DFT results

PW91 gives NiCoFe (Imm2) an electronic DOS in a window of about ±0.2 eV centered on the Fermi energy of 1.044 states/eV per atom, a ⟨vF⟩ of 2.657 10⁵ m/s, a DOS spin polarization near EF of -66.98 % and a largest local spin magnetic moment μ_spin of 2.477 μ_B.
PBEsol gives a (11-20) slab of LaYO3 (lanthanum yttrium oxide) (P-3m1) (film thickness 7.6 Å) a calculated bandgap energy of 2.75 eV.
GLLB-SC gives the Pb2SeTe(110) surface (P4mm) (film thickness 6.3 Å) a calculated bandgap energy of 1.96 eV. In the lab, bulk PbSe0.5Te0.5 (alloy, Fm-3m) shows a band gap of 0.3 eV (300 K, optical gap).
r2SCAN predicts that the hcp indium(0001) surface (film thickness 7.9 Å) has an E_surf of 0.33 J/m^2. Measurements on In (I4/mmm) find a mean surface energy of 0.6 J/m².
PBEsol predicts that L12 Ni3Fe has a Fermi-level density of states of 0.766 states/eV per atom, a ⟨vF⟩ of 2.882 10⁵ m/s, a DOS spin polarization near EF of -58.93 % and a largest local spin magnetic moment μ_spin of 2.832 μ_B. In the lab, it shows an ordered moment of 2.97 μB (Cu3Au type (L1_2), for Fe, 298 K, neutron diffraction and magnetization).
LDA gives Sc3ThAs4 (Pm-3m) an electronic DOS in a window of about ±0.4 eV centered on the Fermi energy of 0.320 states/eV per atom.
r²SCAN+rVV10 gives a neutral N interstitial defect in 1T-titanium disulfide (P-3m1) (Ti-rich chemical potentials, 27 atoms per supercell, biaxial ε∥ = +1% in (0001)) (remark: doubtful: it includes the strain energy of another functional's geometry) a defect formation energy of 1.68 eV.
PET-OMat-S (machine-learned potential) predicts that antifluorite magnesium germanide has a Hill shear modulus of 37.05 GPa, a Hill-averaged Young's modulus of 89.47 GPa, an elastic stiffness coefficient c11 of 103.9 GPa, an elastic stiffness coefficient c12 of 24.51 GPa, an elastic stiffness coefficient c44 of 35.39 GPa and a VRH Poisson's ratio of 0.207. Measurements on it find a shear modulus of 46.8 GPa (Voigt average from measured stiffnesses), a C11 of 117.9 GPa, a C12 of 23 GPa (sound velocities) and a C44 of 46.5 GPa (sound velocities).
HSE06@PBE gives the wurtzite zinc selenide(10-10) surface (film thickness 13.8 Å) a CBM depth below vacuum of 3.69 eV. Experimentally, ZnSe (F-43m) has an electron affinity of 4.09 eV (approximate value).
PET-OMAD-S+D3(BJ) (machine-learned potential) gives the Ge2Si(100) surface (Pmn21) (hydrogen-terminated film, 5.9 Å thick) an excess energy per unit surface area vs. the bulk and free H2 molecules of 0.463 J/m^2.
HSE06 predicts that a P atom occupying a S lattice site in a sheet of MoSSe (in-plane biaxial strain ε = +1%, substitution fraction 1/12) has a calculated largest spacing between adjacent energy levels near the Fermi level of 1.170 eV, a M_tot per cell of 1 μ_B and a largest local spin magnetic moment μ_spin of 0.220 μ_B.
vdW-DF-cx predicts that a neutral S vacancy in CaSO4 (calcium sulfate) (Pmn21) (24-atom simulation cell) has a M_tot per cell of 6 μ_B and a largest local spin magnetic moment μ_spin of 1.729 μ_B.